{"compound": "rhombohedral CdSeF₆", "space_group": "R-3, #148", "method": "HSE", "calculated band-gap energy [eV]": 4.8}
{"compound": "trigonal Cs₃Hg₂CdCl₉", "space_group": "P-3m1, #164", "method": "HSE", "calculated band-gap energy [eV]": 1.3}
{"compound": "α-gallium(III) phosphate", "method": "HSE", "calculated band-gap energy [eV]": 6.7, "experimental value": "band gap 7.1 eV"}
{"compound": "La4PtSn8", "space_group": "Pmm2", "method": "r²SCAN", "calculated band-gap energy [eV]": 0.0}
{"compound": "BaFe2Nb2(PO4)6", "space_group": "R3", "method": "HSE", "calculated band-gap energy [eV]": 4.2}
{"compound": "triclinic Pd(O₂)Cl₂", "space_group": "P-1, #2", "method": "HSE", "calculated band-gap energy [eV]": 2.7}
{"compound": "Ba2Ag3In", "space_group": "Cm", "method": "r²SCAN", "calculated band-gap energy [eV]": 0.0}
{"compound": "triclinic Tl₂AgNp₂Se₆", "space_group": "P-1, #2", "method": "HSE", "calculated band-gap energy [eV]": 0.2}
{"compound": "MgTi8O16", "space_group": "P1", "method": "HSE", "calculated band-gap energy [eV]": 0.9}
{"compound": "BaAu2VSe4", "space_group": "I222", "method": "HSE", "calculated band-gap energy [eV]": 0.5}
{"compound": "CeFe2SiC", "space_group": "Cmcm", "method": "HSE", "calculated band-gap energy [eV]": 0.0}
{"compound": "6H-perovskite Ba₃NdRu₂O₉", "space_group": "P6₃/mmc, #194", "method": "r²SCAN", "remark": "4f levels left out", "calculated band-gap energy [eV]": 0.6}